Task: estimate the LDA result for BaSnO$_3$ (space group No. 11) (remark: doubtful).
Answer: hole mass (harmonic mean over directions) 7.861 m_e

Task: estimate the HISS result for Pt$_7$Co (space group No. 225).
Answer: theoretical band gap 0.00 eV

Q: What does GGA-PBEsol give for Ti$_3$MoCu$_3$ (space group No. 160) (under 3 GPa)?
A: The volume is 14.0 Å³ per atom.

Task: estimate the LDA result for SrAg5 (space group F-43m).
Answer: volume 19.2 Å³ per atom
As measured, SrAg5 (P6/mmm) has a volume of 21.47 Å³/atom (diffraction).

Task: estimate the GGA-PBE result for HfNi$_4$P$_2$ (space group No. 136).
Answer: largest spin moment on one atom 0.000 μB

Task: estimate the r²SCAN result for Hf$_3$Nb$_3$Pt$_2$ (space group No. 25) (-3% strain applied along the [010] axis).
Answer: density of states within about 0.2 eV of the Fermi level 0.567 states/eV per atom, energy relative to the unstrained cell 16.36 meV/atom and uniaxial stress, positive in tension -9.821 GPa

Task: estimate the BEEF-vdW result for H4ZnO2F2 (space group C2/m).
Answer: theoretical band gap 4.50 eV

Q: What does rev-vdW-DF2 give for NbMo$_3$Se$_7$Te (space group No. 156)?
A: The volume is 21.4 Å³ per atom.

Task: estimate the HSE result for Sc$_2$Te$_3$ (space group No. 70) ((100)-plane biaxial strain: +0.5%).
Answer: theoretical smallest direct gap 0.722 eV, energy relative to the unstrained cell 0.345 meV/atom and mean in-plane stress, positive in tension 0.397 GPa

Task: estimate the r²SCAN result for Rb$_2$ZnGeSe$_4$ (space group No. 132).
Answer: formation energy -0.82 eV per atom

Task: estimate the MACE-MPA-0+D3(BJ) (machine-learned potential) result for Cs$_3$AsO$_4$ (space group No. 44) (remark: without LO-TO splitting).
Answer: highest zone-center phonon frequency 753 cm⁻¹

Task: estimate the HSE result for LiNbRhTl (space group No. 216).
Answer: volume 15.8 Å³ per atom

Q: What does GGA-PBEsol give for FeSi (space group No. 221) (+1.5% biaxial strain parallel to (111), zero out-of-plane strain)?
A: The energy relative to the unstrained cell is 8.055 meV/atom and the mean in-plane stress, positive in tension is 8.039 GPa.

Q: What does PET-OMat-S (machine-learned potential) give for anti-CdCl2-type Cs$_2$O (space group No. 166) (+3% biaxial strain parallel to (0001), zero out-of-plane strain)?
A: The energy relative to the unstrained cell is 4.841 meV/atom and the mean in-plane stress, positive in tension is 0.692 GPa.

Task: estimate the r²SCAN result for Bi$_2$GeO$_5$ (space group No. 36) ((001)-plane biaxial strain: +3%).
Answer: lattice constant a 16.20 Å, lattice constant b 5.687 Å, lattice constant c 5.345 Å, density 7.694 g/cm³, mean distance to the nearest neighbour 1.964 Å and shortest distance from Ge to its first shell of neighbours 1.748 Å
When Bi2GeO5 (Cmc21) is measured, a = 15.667, b = 5.493, c = 5.376 Å (diffraction, on the paper's own axes).

Task: estimate the GGA-PBEsol result for LaLuS3 (space group Pnma).
Answer: formation energy -2.16 eV per atom

Task: estimate the SOGGA result for BiCrCl$_6$ (space group No. 5) (collinear up-up-down state).
Answer: net magnetic moment 0.12 μB per atom

Q: What does r²SCAN+rVV10 give for Ta$_2$VSnSe$_8$ (space group No. 156) (-1% strain applied along the [11$\bar{2}$0] axis)?
A: The density of states within about 0.4 eV of the Fermi level is 0.423 states/eV per atom, the spin polarisation near the Fermi level is 31.81 %, the largest spin moment on one atom is 1.456 μB, the energy relative to the unstrained cell is 0.376 meV/atom and the uniaxial stress, positive in tension is -1.002 GPa.

Q: What does HSE give for YLu$_2$TaO$_7$ (space group No. 63) ((001)-plane biaxial strain: +1.5%)?
A: The theoretical smallest direct gap is 5.009 eV, the energy relative to the unstrained cell is 5.397 meV/atom and the mean in-plane stress, positive in tension is 4.615 GPa.

Q: What does r²SCAN give for RbKAg$_2$Cl$_6$ (space group No. 2)?
A: The reflectance at 589 nm is 7.524 %, the refractive index at 589 nm is 1.421, the extinction coefficient at 589 nm is 0.534, the refractive index at 193 nm is 1.885 and the extinction coefficient at 193 nm is 0.211.

Q: What does SCAN give for PbTe (space group No. 194) (-2% strain applied along the [0001] axis)?
A: The energy relative to the unstrained cell is 2.277 meV/atom and the uniaxial stress, positive in tension is -0.991 GPa.

Q: What does GLLB-SC give for scheelite ZrGeO$_4$ ((001)-plane biaxial strain: -1%)?
A: The theoretical smallest direct gap is 7.125 eV.

Task: estimate the LAK result for ordered NbAs$_{0.5}$P$_{0.5}$ (space group No. 8) (+1.5% strain applied along the [001] axis).
Answer: density of states within about 0.4 eV of the Fermi level 0.239 states/eV per atom

Q: What does r²SCAN give for WFe$_2$Ni$_5$ (space group No. 139)?
A: The density of states within about 0.2 eV of the Fermi level is 0.695 states/eV per atom, the spin polarisation near the Fermi level is -42.86 %, the shear modulus (Hill average) is 95.79 GPa, the Young's modulus (Hill average) is 251.3 GPa, the elastic constant C11 is 386.8 GPa and the elastic constant C12 is 95.83 GPa.